Simulation summary

Crystal, Space group, System, Functional, Atomic volume [Å³/atom], experiment
Sc2Ni3IrSi4, P4mm, -, r2SCAN, 14.2, -
Tb3Ir3Ga8, Immm, -, r2SCAN, 17.9, -
Ga4Al4SnSb6Te, F-43m, nonmagnetic calculation, r2SCAN+rVV10, 29.2, -
V5B6, Cmmm, nonmagnetic calculation, r2SCAN, 8.6, -
Bi3Nb12WO36, P1, -, r2SCAN, 12.9, -
Li2Mg3Ga8O16, Pm, nonmagnetic calculation, r2SCAN, 9.9, -
BaCaGa4O8, Imm2, -, r2SCAN+rVV10, 13.8, "volume 14.01 Å³/atom (293 K, diffraction)"
samarium disilicate (Sm2Si2O7), Fd-3m, -, r2SCAN, 10.6, Sm2Si2O7 (P41): volume 12.43 Å³/atom (diffraction)
chalcopyrite cadmium silicon arsenide, -, -, r2SCAN, 23.9, -
Fe31RhPd32, I4/mmm, -, r2SCAN, 13.7, -
orthorhombic zirconium(IV) nitride, -, -, HSE06, 11.7, Zr3N4 (I-43d): volume 10.94 Å³/atom (diffraction)
V2SiC, P63/mmc, -, r2SCAN, 11.2, -